Simulation summary

| Crystal | Symmetry | Case | Theory | Mean atomic volume [A^3/atom] | experiment |
|---|---|---|---|---|---|
| tetragonal MgHfO3 | I4/mcm | - | MACE-MPA-0 (machine-learned potential) | 12.4 | - |
| hcp Cu | - | pressurized to 4.5 GPa | AM05 | 11.1 | Cu (Fm-3m) at ambient pressure: volume 11.50 Å³/atom (diffraction) |
| monoclinic Sc2GeSiO7 | Cm | - | rigid-ion Morse (force field) | 12.1 | - |
| monoclinic Ga2AlN3 | Cc | - | PBEsol | 11.1 | - |
| rutile TiO2 | - | (110)-plane biaxial strain: +3% | PET-MAD-S 1.6 (machine-learned potential) | 10.9 | unstrained TiO2 (P42/mnm): volume 10.41 Å³/atom (diffraction) |
| chalcopyrite CuGaSe2 | I-42d | +1% biaxial strain in the (001) plane | PBE | 22.8 | unstrained CuGaSe2 (I-42d): volume 21.76 Å³/atom (293 K, diffraction) |
| orthorhombic AlB3N4 | Imm2 | pressurized to 1 GPa | PBE+D3(BJ) | 10.0 | - |
| LiSi2N3 | Cmc21 | - | LDA | 9.5 | - |